First-principles data

* W2SO5 (P4mm), +1.5% biaxial strain in (110), no Poisson relaxation: PBEsol (remark: doubtful: it relaxed to a cell whose proportions differ from the given one's by over 8%) strain-induced change in total energy 4.938 meV atom⁻¹, avg. in-plane stress (+ = tension) 2.864 GPa
* Hf2TeSeS8 (P-1): optB88-vdW conduction-band effective mass 0.21 mₑ
* MgLaAgP2 (P3m1): PET-OMAD-S (machine-learned potential) Hill-averaged shear modulus GH 37.26 GPa, VRH-averaged elastic modulus E 95.98 GPa, single-crystal elastic constant C11 130.4 GPa, single-crystal elastic constant C12 49.17 GPa, single-crystal elastic constant C13 50.78 GPa, single-crystal elastic constant C33 117.7 GPa
* KCoO2 (P4/nmm), +1% biaxial strain in the (001) plane: r2SCAN (remark: not the ground state) highest spin moment of any atom 2.798 Bohr magnetons, strain-induced change in total energy 1.711 meV atom⁻¹, avg. in-plane stress (+ = tension) 1.888 GPa
* Ti3Al5 (Cmmm): PBEsol λ 0.267, electron MFP at 300 K 6.394 nm
* HfPd3 (Pm-3m): PBEsol lowest zone-center optical phonon frequency (negative if imaginary) 116.1 cm⁻¹
* Rb4Li2BiSb (Amm2): r2SCAN+rVV10 (remark: doubtful) directionally averaged hole effective mass (harmonic mean) 2.571 mₑ
* KBiTe2 (R-3m): PET-OMAD-S (machine-learned potential) atomic volume 36.2 Å^3/atom
* Sc2GeS4 (C2/m): revPBE0 calculated bandgap energy 1.66 eV
* Ta2O5 (Cmmm), at 4.5 GPa: PET-OMAD-S (machine-learned potential) atomic volume 13.5 Å^3/atom; vs experiment: Ta2O5 (Pmmm) at ambient pressure: volume = 12.73 Å³/atom (diffraction)
* TaNi5 (Cmmm): HSE12s lowest zone-center optical phonon frequency (negative if imaginary) 138.1 cm⁻¹
* ScTiCu4GaAl (P4/mmm): LAK electronic DOS in a window of about ±0.2 eV centered on the Fermi energy 0.267 states/eV per atom
* ScCuIn (P63/mmc): LDA calculated bandgap energy 0.00 eV
* C2BrNO (P-1): rVV10 (remark: without LO-TO splitting) highest-frequency Γ mode without LO–TO splitting 2209 cm⁻¹
* boron tribromide (BBr3) (P63/m), at 2 GPa: vdW-DF-cx atomic volume 24.4 Å^3/atom; vs experiment: BBr3 (P63/m) at ambient pressure: volume = 30.65 Å³/atom (diffraction)
* YInSe2 (R3m): r2SCAN conduction-band effective mass 0.49 mₑ
* CaZrRhAl (F-43m): PET-OMat-S (machine-learned potential) K0 98 GPa
* Mg2STe (R3m): r2SCAN calculated bandgap energy 2.07 eV
* PtSnTe3S (P3m1): LDA (remark: doubtful: it relaxed to a cell whose proportions differ from the given one's by over 8%) atomic volume 24.1 Å^3/atom
* CaLaAuGa (F-43m): PET-OMat-S (machine-learned potential) lowest zone-center optical phonon frequency (negative if imaginary) 57.74 cm⁻¹
* Al4PAs2Sb (R3m): PBEsol (remark: doubtful) average electronic part of the relative permittivity 9.944, directionally averaged long-wavelength refractive index 3.153
* K2Na2MgZn3P4 (Fmm2), +2% uniaxial strain along [100]: PBEsol atomic volume 21.3 Å^3/atom
* Mg6SnO8 (Fm-3m): MS1 atomic volume 10.4 Å^3/atom
* Ti2S2SeTe (P3m1): rVV10 K0 39 GPa